Computed values

beta-Eu2SiO4
functional: PBE+U
ΔHf: -3.4 eV/atom

Cd2Sn2S2TeSe (space group Pmm2)
functional: HSE06
calculated band gap: 0.0 eV

CsCuCl3 (space group C2221)
functional: SCAN
harmonic mean of the directional hole effective masses: 1.687 m_e

MoWO5 (space group Amm2)
functional: LDA
ΔHf: -2.4 eV/atom

ordered In0.5Ga0.5N (space group P-4m2), +1% equibiaxial strain in (001), other strain components zero
functional: PBEsol
remark: without LO-TO splitting
highest optical phonon frequency at Γ: 594 cm⁻¹

SnK4S4 (space group P-43m)
functional: LDA
electron band mass: 0.42 m_e

WNb7CN5 (space group Amm2)
functional: SevenNet-l3i5 (machine-learned potential)
atomic volume: 12 A^3/atom

Cr3P (space group I-42m)
functional: PET-OMat-S (machine-learned potential)
bulk modulus B: 222 GPa

Ni2BaGeSi (space group I4mm)
functional: PBEsol
calculated band gap: 0.0 eV

ordered GaSe0.125S0.875 (space group P3m1), at a pressure of 1 GPa
functional: PBE+D3(BJ)
atomic volume: 21 A^3/atom

Co4RuSi10 (space group C2/m), ε_[010] = -1.5%, uniaxial
functional: PBE
DOS within ~0.4 eV of EF: 0.356 states/eV per atom
total energy per atom referenced to zero strain: 1.691 meV/atom
stress along the uniaxial loading direction (positive for tension): -2.620 GPa

Nd4Fe16B3C (space group P-6m2)
functional: PBE
atomic volume: 13 A^3/atom

Ag4In (space group Ccce)
functional: MACE-MPA-0 (machine-learned potential)
ΔHf: 0.1 eV/atom

Sr3P2O8 (space group R-3m), on the lattice of Ba3P2O8
functional: PBE0@PBE
calculated Eg^dir: 7.425 eV

PtNi3GeSi3 (space group Pm)
functional: PET-OMat-S (machine-learned potential)
atomic volume: 13 A^3/atom

PbLi4N2 (space group I4_1/amd)
functional: HSEsol
remark: doubtful: the step to a band edge, which was taken from another method's bands, may not hold here
calculated band gap: 0.7 eV

BiF3 (space group Pnma), -1% biaxial strain in the (001) plane
functional: PBEsol
maximum first-shell Bi–neighbour separation r_max: 2.493 Å
lattice strain Δd/d0 of the (001) planes: 1.478 %

HfSrI2 (space group P-3m1)
functional: SevenNet-l3i5 (machine-learned potential)
remark: without LO-TO splitting
highest optical phonon frequency at Γ: 144 cm⁻¹

Y2LuMn3O9 (space group P63cm)
functional: r2SCAN
magnetic moment: 0.0 μ_B/atom

Bi2O2Se (space group I4/mmm)
functional: PBEsol
atomic volume: 18 A^3/atom
experiment: volume 18.49 Å³/atom (diffraction)

delafossite CoPdO2 (space group R-3m), (0001) biaxial strain, ε = +2%
functional: PET-OMAD-S (machine-learned potential)
atomic volume: 10 A^3/atom

PtZrSe4 (space group P2/m)
functional: PBE+D3(BJ)
remark: without LO-TO splitting
highest optical phonon frequency at Γ: 240 cm⁻¹

In6AlSb7 (space group R3), -1.2% biaxial strain in the (0001) plane
functional: PBE
total energy per atom referenced to zero strain: 2.631 meV/atom
average in-plane stress (tensile positive): -1.021 GPa

Ti2WHf2N5 (space group Imm2)
functional: LDA
DOS within ~0.2 eV of EF: 0.472 states/eV per atom

Pd2BaPSb (space group P4mm), (001) biaxial strain, ε = +1%
functional: PBE
lattice strain Δd/d0 of the (001) planes: -0.997 %

Si3TiO8 (space group Cmmm)
functional: PBE
atomic volume: 11 A^3/atom

epsilon-Ti2N (space group P42/mnm), -1.6% biaxial strain in the (001) plane
functional: r2SCAN
lattice parameter a: 4.864 Å
lattice parameter c: 3.052 Å
D_calc: 5.048 g/cc
⟨dNN⟩: 2.038 Å
shortest Ti nearest-neighbour distance: 2.038 Å
maximum first-shell Ti–neighbour separation r_max: 2.072 Å
experiment: unstrained Ti2N (P42/mnm): density 4.913 g/cm³ (X-ray density); unstrained Ti2N (β, TiO2 type, P42/mnm): a = 4.946, c = 3.03 Å

ordered Zr0.6Ti0.4N (space group C2/m)
functional: r2SCAN+rVV10
DOS within ~0.2 eV of EF: 0.384 states/eV per atom

InCu2ScO4 (space group C2/m)
functional: MACE-MPA-0 (machine-learned potential)
bulk modulus B: 118 GPa

zincblende Si0.5Ge0.5
functional: GFN1-xTB (tight binding)
atomic volume: 23 A^3/atom

CoFe5Mn2 (space group Amm2)
functional: MEAM (force field)
remark: without LO-TO splitting
highest optical phonon frequency at Γ: 291 cm⁻¹

BaSeO4 (space group F-43m), at 10 GPa
functional: PBEsol
lattice parameter a: 7.221 Å
D_calc: 4.944 g/cc
⟨dNN⟩: 1.864 Å
shortest Ba nearest-neighbour distance: 2.981 Å
maximum first-shell Ba–neighbour separation r_max: 2.981 Å
change in cell volume: -13.59 %